NbMoS4 (P-6m2), at 0.5 GPa by r2SCAN+D3(BJ)-ATM => volume 18.7 Å³ per atom
VSnPtSe6 (P3m1) by r2SCAN+rVV10 => net magnetic moment 0.14 μB per atom
NaMgNdHg (F-43m), +2% uniaxial strain along [001], other dimensions held by PBEsol (remark: not the ground state) => density of states within about 0.2 eV of the Fermi level 2.364 states/eV per atom, mean Fermi velocity 1.251 10⁵ m/s, spin polarisation near the Fermi level 58.00 %, largest spin moment on one atom 3.298 μB, energy relative to the unstrained cell 0.902 meV/atom, uniaxial stress, positive in tension 0.726 GPa
Al$_{2}$CuTi (Imm2), +3% uniaxial strain parallel to [010] by PBE (remark: doubtful) => uniaxial stress, positive in tension 5.136 GPa
calcite-type InBO$_{3}$, (10$\bar{1}$0) plane strained biaxially by -4.5%, remaining dimensions unchanged by PBEsol => mean electron effective mass 0.48 electron masses
Zn$_{6}$STe$_{5}$ (Cm) by LDA => calculated band gap 0.59 eV
PbSi$_{5}$N$_{8}$ (R$\bar{3}$m), +1.5% (0001) biaxial strain by PBE => strain normal to the (0001) plane -0.557 %
Ru$_{4}$GeSi$_{3}$ (R3), +3.6% (11$\bar{2}$0) biaxial strain by PBEsol => lattice constant c 8.550 Å, density 8.432 g/cm³, mean distance to the nearest neighbour 2.395 Å, shortest distance from Si to its first shell of neighbours 2.364 Å, longest distance from Si to its first shell of neighbours 3.087 Å, strain normal to the (11-20) plane -2.445 %
AlGa$_{3}$N$_{4}$ (P3m1) by RPBE => calculated band gap 2.12 eV [measured: Al0.25Ga0.75N (alloy): optical gap 4.2 eV (film, nanostructure, 10 K, approximate absorption edge, waveguide layer in GaN quantum dot heterostructure, photoluminescence excitation)]
Li$_{2}$HOI (Pnma), applied [100]–[010] shear of +5.4% by RPBE => calculated smallest direct gap 4.560 eV
NiPt (P-6m2) by PBE => lattice constant a 2.721 Å, lattice constant c 4.248 Å, density 15.47 g/cm³, mean distance to the nearest neighbour 2.642 Å
NbTi$_{5}$ (Pmm2) by PBE => calculated band gap 0.00 eV
Li$_{2}$CuF$_{3}$ (Immm), 4.5 GPa by r2SCAN+D3(BJ) => calculated smallest direct gap 1.696 eV
IrRhCo8 (P3m1) by MACE-MPA-0 (machine-learned potential) => volume 11.9 Å³ per atom
Pb$_{2}$SnCdLi$_{2}$ (R3m) by PBEsol => density of states within about 0.2 eV of the Fermi level 0.332 states/eV per atom
GeS, nanosheet, at the lattice parameters of GeSe by PBEsol => ionization potential 5.13 eV
InAu (P4/mmm), +3% uniaxial strain parallel to [001] by PBE (remark: without LO-TO splitting) => highest zone-center phonon frequency 79 cm⁻¹
AlCrO$_{2}$Cl$_{2}$ (Pmm2) by LDA+U (remark: doubtful) => hole mass (harmonic mean over directions) 1.123 m_e
Ag2SnBr6 (Fm-3m) by LDA => volume 27.2 Å³ per atom
GaMnLi$_{2}$F$_{7}$ (Imma) by r²SCAN => net magnetic moment 0.00 μB per atom
HgCd$_{3}$Se$_{4}$ (P$\bar{4}$3m) by PBEsol => volume 28.3 Å³ per atom
NbInO$_{3}$ (R32), at the lattice parameters of InVO$_{3}$ by PBE => calculated band gap 0.00 eV
Sn$_{2}$Ge$_{2}$Se$_{3}$Te (Pm), -1.5% (001) biaxial strain by rev-vdW-DF2 => volume 26.4 Å³ per atom
HfSiO$_{4}$ (P$\bar{6}$m2), +2% (10$\bar{1}$0) biaxial strain by PBEsol => volume 23.3 Å³ per atom [measured: unstrained HfSiO4 (I41/amd): volume 10.73 Å³/atom (diffraction)]